Computed values

* VAu₂ intermetallic (Cmcm): MS2 μ_spin(V) 1.97 Bohr magnetons
* bcc V: optB88-vdW μ_spin(V) 0.00 Bohr magnetons
* Pb2(VO)3(SeO3)5 (Pnma): revPBE+D3 (remark: D3 may have made this false) μ_spin(V) 0.66 Bohr magnetons
* layered LiVO2 (R-3m): vdW-DF-cx μ_spin(V) 1.10 Bohr magnetons
* GaV4S8 (F-43m): optB88-vdW μ_spin(V) 1.08 Bohr magnetons [experiment: GaV4S8 (rhombohedral lacunar spinel, R3m): ordered moment 0.22 μB (for V, 1.5 K, powder neutron diffraction)]
* calcite-type VBO3 (R-3c): r2SCAN+rVV10 μ_spin(V) 1.59 Bohr magnetons
* corundum-type V2O3 (R-3c): r2SCAN+rVV10 μ_spin(V) 1.35 Bohr magnetons [experiment: ordered moment 1.2 μB (for V)]
* Heusler Ni₂VSn: revPBE μ_spin(V) 1.29 Bohr magnetons
* C40 VSi₂: DFT-r2SCAN μ_spin(V) 0.18 Bohr magnetons
* Magnéli phase V₄O₇, geometry optimized at the r²SCAN+U level: PBEsol with its own U and V μ_spin(V) 1.49 Bohr magnetons
* α-VIr (Cmmm): OFR2 μ_spin(V) 0.00 Bohr magnetons
* D022 VNi₃ (I4/mmm): vdW-DF3-opt2 μ_spin(V) 0.00 Bohr magnetons, μ_spin(Ni) 0.00 Bohr magnetons
* Rh2VSn (I4/mmm): vdW-DF2 μ_spin(V) 1.31 Bohr magnetons
* Sr₂(VO)₃(SeO₃)₅ (Pnma): r2SCAN+D4 μ_spin(V) 0.70 Bohr magnetons
* D022 VAl₃: r2SCAN+D4 μ_spin(V) 0.00 Bohr magnetons
* A15 V₃Ga: OFR2 μ_spin(V) 0.26 Bohr magnetons
* C15 ZrV2 (Fd-3m): vdW-DF2 μ_spin(V) 0.00 Bohr magnetons
* A15 V₃Si: MS2 μ_spin(V) 0.15 Bohr magnetons
* MoPt2-type VPt2 (Immm): RPBE μ_spin(V) 0.00 Bohr magnetons
* sodium vanadium oxide (NaV₂O₄) (C2/c): optB86b-vdW μ_spin(V) 0.00 Bohr magnetons
* C15 HfV₂ (Fd3̄m): DFT-r2SCAN μ_spin(V) 1.07 Bohr magnetons
* A15 V₃Sn: B3LYP μ_spin(V) 1.93 Bohr magnetons